[r2SCAN] zirconium tin oxide ZrSn2O6 (Pnnm), temperature: 300: highest principal lattice thermal conductivity (LTC) at 300 K from an r2SCAN phonon BTE calculation = 37.56 W m⁻¹ K⁻¹, r2SCAN-BTE orientationally averaged lattice thermal conductivity at 300 K in the isotopically pure limit = 27.69 W m⁻¹ K⁻¹, four-phonon scattering fraction for heat-carrying modes at 300 K from the Boltzmann transport equation with r2SCAN = 3.7 %, phonon mean free path at 50% cumulative lattice thermal conductivity at 300 K (BTE, r2SCAN) = 69.9 nm, lattice thermal conductivity along the a axis at 300 K from the Boltzmann transport equation with r2SCAN = 19.56 W m⁻¹ K⁻¹, b-axis lattice thermal conductivity at 300 K from the Boltzmann transport equation with r2SCAN = 23.46 W m⁻¹ K⁻¹
[r2SCAN] strontium hafnium oxide Sr2HfO4 (Pbam): formation energy = -3.41 eV per atom
[r²SCAN+rVV10] ZrTiTe4 (P2/m), (001) surface: vacuum work function = 5.05 eV
[G₀W₀@r²SCAN] B2 RuV (Pm-3m): G0W0 electron lifetime at 2 eV = 2.1 fs, hot-electron inelastic mean free path at 2 eV calculated with G0W0 = 0.9 nm, hot-electron inelastic mean free path at 5 eV calculated with G0W0 = 1.2 nm, G0W0 hole lifetime at 2 eV = 9.0 fs, G0W0 hole inelastic mean free path at 2 eV = 4.8 nm
[Boltzmann equation in PET-MAD, on a structure that the potential relaxed and DFT didn't] B4O8Si (C2), temperature: 300: relative weight of the Wigner coherence term in κ_lat at 300 K (BTE with an ML interatomic potential) = 0.46 %, relative contribution of four-phonon processes to the scattering of heat-carrying modes at 300 K, from the Boltzmann transport equation with a machine-learned potential = 4.2 %, cutoff MFP giving half of the total lattice thermal conductivity at 300 K by the BTE with a machine-learned force field = 123.2 nm, 300 K lattice thermal conductivity (LTC) along a from the Peierls–Boltzmann equation using a machine-learned potential = 65.65 W m⁻¹ K⁻¹, κ_lat along the b axis at 300 K from the phonon Boltzmann equation with a machine-learned potential = 36.30 W m⁻¹ K⁻¹, lattice thermal conductivity along [001] at 300 K obtained by solving the BTE with MLIP force constants = 36.69 W m⁻¹ K⁻¹
[r2SCAN] thulium manganese gallium germanide TmMn6GaGe5 (Cmm2) (remark: 4f moments left out): maximum local magnetic moment = 3.38 Bohr magnetons, volume magnetization μ_0M = 0.00 T, magnitude of the spin polarization at the Fermi level = 0.00 %, lowest energy among non-FM spin configurations, referenced to FM = -22 meV per magnetic atom
[HSE06] GeTe2 (I-42d): calculated energy gap = 1.10 eV; vs measured: GeTe2 (phase not stated): optical gap 0.81 eV (film, annealed at 120 °C, partly crystallised, Tauc plot)
[Boltzmann equation in the hybrid HSE06] K4MnO14V4Zn (C2/m): phonon ⟨Γ/ω⟩ at 300 K (HSE06, BTE) = 10.59 %
[r²SCAN+rVV10] Cs2HgSiTe4 (I-42m), (110) face: E_surf = 0.25 J/m²
[PBEsol] SmAuBi2 (P4/nmm): shear modulus μ = 26 GPa, modulus of elasticity in tension = 69 GPa
[phonons alone in r²SCAN, at 300 K] B2N2ScZr2 (R-3m), spin-orbit: if heavy: phonon-limited electrical resistivity at 300 K (r2SCAN, including any spin-orbit correction) = 12.57 uOhm cm, r2SCAN electron mean free path at 300 K, including any spin-orbit correction = 15.1 nm
[r²SCAN+rVV10] Cl8InP (I-4): formation energy = -1.07 eV per atom
[rev-vdW-DF2] CAsOF7 (P21/m): magnetic moment per atom = 0.00 μ_B/atom
[fully quasi-harmonic phonons in HSE06 (with r²SCAN's k-mesh correction)] CoLaO6Te (P6322): HSE06 fully quasi-harmonic mean linear CTE at 300 K = 4.1 ×10⁻⁶ K⁻¹
[fully quasi-harmonic phonons in HSE06 (with r²SCAN's k-mesh correction)] magnesium tantalum oxide Mg3Ta6O11 (P-3m1): HSE06 fully quasi-harmonic mean linear CTE at 300 K = 5.4 ×10⁻⁶ K⁻¹
[HSE06] thallium bismuth scandium telluride Tl2BiSc5Te10 (C2/m): calculated smallest direct gap = 1.09 eV, calculated energy gap including spin-orbit interaction = 0.78 eV, volumetric mass density = 5.88 g/cm³, energy relative to the most stable decomposition products = 13 meV per atom
[r2SCAN] Sn3GeO6 (R3): shear modulus μ = 22 GPa, modulus of elasticity in tension = 55 GPa
[r2SCAN] rock-salt SrTe (Fm-3m): formation energy = -2.04 eV per atom
[r2SCAN] BHPd3 (R-3c): atomic volume = 11.4 A^3/atom
[HSE06] B2BeCN4 (Pmmn): formation energy = -0.92 eV per atom
[r²SCANh] BaAg2SiO4 (I222): atomic volume = 14.6 A^3/atom
[Boltzmann equation in the hybrid HSE06] Y2Si2O7 (P21/m), temperature: 300: average κ_L at 300 K (HSE06, BTE) = 6.77 W m⁻¹ K⁻¹, min. principal κ_L (300 K, BTE, HSE06) = 6.48 W m⁻¹ K⁻¹, ratio of κ_L along the most conductive direction to that along the least conductive at 300 K (Boltzmann transport, HSE06) = 1.11, phonon ⟨Γ/ω⟩ at 300 K (HSE06, BTE) = 1.68 %, relative weight of the Wigner coherence term in κ_lat at 300 K (BTE with the HSE06 hybrid functional) = 5.33 %; vs measured: Y2Si2O7 (C2/m): thermal conductivity 6.3 W/(m K) (polycrystal, 295 K, steady-state thermoreflectance)
[Boltzmann equation in PET-MAD, on a structure that the potential relaxed and DFT didn't] ordoñezite (O6Sb2Zn), temperature: 300: mean lattice thermal conductivity κ_L at 300 K (BTE, machine learning potential) = 17.97 W m⁻¹ K⁻¹, maximum directional lattice thermal conductivity κ_lat at T = 300 K (BTE with MLIP force constants) = 18.02 W m⁻¹ K⁻¹, κ_L along the lowest-κ direction at 300 K (MLIP, BTE) = 17.86 W m⁻¹ K⁻¹, ratio of largest to smallest principal lattice thermal conductivity at 300 K from the phonon Boltzmann equation with a machine-learnt potential = 1.01, orientation-averaged phonon thermal conductivity at 300 K excluding phonon-isotope scattering (BTE with MLIP force constants) = 18.32 W m⁻¹ K⁻¹, mean ratio of phonon linewidth to phonon frequency at 300 K from the Boltzmann equation with MLIP force constants = 1.08 %
[r2SCAN] iron cobalt silicide FeCoSi4 (R-3m): α_sol (flat surface) = 38 %, visible light transmittance of a film 10 nm thick = 58 %, localized surface plasmon resonance quality factor −ε_1/ε_2 at 555 nm = 0.14, reflectance (555 nm) = 35 %
[PBEsol] copper zinc vanadium oxide CuZnVO4 (R3), temperature: 300: phonon contribution to the thermal conductivity along c at 300 K (Peierls–Boltzmann equation, GGA-PBEsol) = 1.02 W m⁻¹ K⁻¹
[r²SCAN+rVV10] S2Sb2Te (Pnma), (101) face (remark: perhaps lowered by a distortion): E_surf = 0.18 J/m²
[HSE06] orthorhombic Sb2Se3: N_v*K* for holes (HSE06) = 4.6, smallest principal hole effective mass (HSE06) = 0.55 m₀, largest principal hole effective mass (HSE06) = 3.46 m₀, smallest HSE06-calculated vertical energy distance from the hole band to the next band near the VB edge = 0.00 eV, assured hole Fermi surface complexity factor (HSE06) = 4.6, assured hole density-of-states effective mass (HSE06) = 2.56 m₀
[harmonic phonons (r²SCAN, with PBEsol+U's Born charges)] GaLi5Ni4O12Ti2 (C2): phonon zero-point energy computed with the r2SCAN functional = 66.8 meV per atom, maximum phonon frequency (r2SCAN) = 702 1/cm, lowest wavenumber of the cell-doubling phonons calculated with r2SCAN (negative if imaginary) = 64 1/cm, high-to-low edge ratio of the lowest-lying vibrational band gap at the r2SCAN level (1 if no gap opens) = 1, C_V per unit volume at 298 K (r²SCAN, harmonic) = 3.63 MJ/(m³·K)
[HSE06] As4Be2GeSi (I-4): magnetic moment per atom = 0.00 μ_B/atom
[r2SCAN] intermetallic Ag3Au2In (R32): shear modulus μ = 20 GPa, modulus of elasticity in tension = 56 GPa
[r²SCAN+rVV10] cobalt scandium oxide CoSc3O6 (R-3): shear modulus μ = 86 GPa, modulus of elasticity in tension = 226 GPa
[r2SCAN] B4CMgZr2 (R-3m): B_0 = 190 GPa